beta-H₂CdO₂, under biaxial strain of +1% in the (0001) plane by HSE06@PBE => calculated min. direct gap 3.646 eV
Ru₂IrNi (P3m1) by GGA-PBEsol => formation enthalpy 0.0 eV/atom
Os₂Al₃ (I4/mmm) by LDA => density of states N(E) averaged over approximately EF ± 0.2 eV 0.380 states/eV per atom
Pb2CdSTe2 (P-3m1) by LDA (remark: without LO-TO splitting) => highest-frequency Γ mode without LO–TO splitting 190 cm^-1
rock-salt ZrN, -3% biaxial strain parallel to (001), zero out-of-plane strain by r²SCAN => calculated band-gap energy 0.0 eV [experimental value: unstrained ZrN (NaCl type, Fm-3m): band gap = 0 eV (a metal, no gap)]
fcc Ca, under biaxial strain of -1% in the (111) plane by GGA-PBE => volume per atom 39 Å³/atom [experimental value: unstrained Ca (Fm-3m): volume = 43.63 Å³/atom (299 K, diffraction)]
zinc-blende HgSe (F-43m), at 6 GPa by PBE+D4 => volume per atom 27 Å³/atom [experimental value: HgSe (F-43m) at ambient pressure: volume = 28.07 Å³/atom (diffraction)]
HfFeSi (Pnma) by PET-OMAD-S (machine-learned potential) => volume per atom 14 Å³/atom
Ti₂HfC₃ (I4/mmm) by LDA => volume per atom 11 Å³/atom
B₂PSb (R3m), uniaxial strain ε = +1.5% along [0001] by PBE+D3 (remark: doubtful: the gap is so narrow that the bands may be inverted) => harmonic mean of the directional hole effective masses 0.260 m₀
B₂NAs (P-4m2), external pressure of 3 GPa by r²SCAN => relative volume variation -1.408 %
D019 Ti₃Al by PET-OMAD-S (machine-learned potential) => volume per atom 16 Å³/atom [experimental value: volume = 16.72 Å³/atom (300 K, diffraction)]
zinc-blende ZnTe, under biaxial strain of +1.6% in the (001) plane by GGA-PBEsol => GH 23.89 GPa, Young's modulus E in the Hill approximation 61.61 GPa, ΔE vs. the undeformed cell 2.220 meV atom⁻¹, Poisson's ratio (Hill) 0.289, isotropic aggregate VP 3.769 km s⁻¹ [experimental value: unstrained ZnTe (F-43m): shear modulus = 23.5 GPa, Young's modulus = 61.1 GPa, Poisson's ratio = 0.31, longitudinal speed of sound = 3.8 km/s (298 K)]
T2-MgAl₂C₂, external pressure of 8 GPa by GGA-PBEsol (remark: without LO-TO splitting) => highest-frequency Γ mode without LO–TO splitting 689 cm^-1
ordered Ga₀.₂₅In₀.₇₅N (R-3m) by GGA-PBEsol => lowest ω_opt(Γ) (< 0 if imaginary) 86.11 cm^-1
IrCu (P-6m2) by GGA-PBEsol => bulk resistivity at room temperature 20 uOhm cm
AlB2-type MgB₂, external pressure of 5 GPa by GGA-PBEsol => volume per atom 9 Å³/atom [experimental value: MgB2 (P6/mmm) at ambient pressure: volume = 9.68 Å³/atom (diffraction)]
TiVB₂ (P4/mmm) by GGA-PBEsol => calculated band-gap energy 0.0 eV
AlB₃N₄ (P-43m) by GFN1-xTB (tight binding) => volume per atom 7 Å³/atom
stishovite (SiO₂), uniaxial strain ε = -2% along [110] by GGA-PBE => calculated band-gap energy 5.6 eV [experimental value: unstrained SiO2 (P42/mnm): optical gap = 8.75 eV (single crystal, 290 K, optical absorption threshold)]
MoCoCu2 (P4mm), on the lattice of TiCoCu2 by GGA-PBEsol => magnetic moment 0.0 Bohr magnetons per atom
rock-salt TiC (Fm-3m), under biaxial strain of +1.6% in the (001) plane by r²SCAN => density of states N(E) averaged over approximately EF ± 0.2 eV 0.131 states/eV per atom, direction-averaged Drude plasma frequency 3.743 eV, basal-plane Drude plasma energy ħω_p 3.730 eV, ħω_p,c 3.769 eV, directionally averaged resistivity–mean free path product 24.08 10⁻¹⁶ Ω m², bulk resistivity × MFP, basal plane 24.52 10⁻¹⁶ Ω m²
epsilon-Ti₂N, uniaxial strain ε = +0.8% along [110] by GFN1-xTB (tight binding) => volume per atom 12 Å³/atom [experimental value: unstrained Ti2N (P42/mnm): volume = 12.37 Å³/atom (diffraction)]
MgHg₂S₃ (I-4m2) by GGA-PBE => calculated min. direct gap 0.442 eV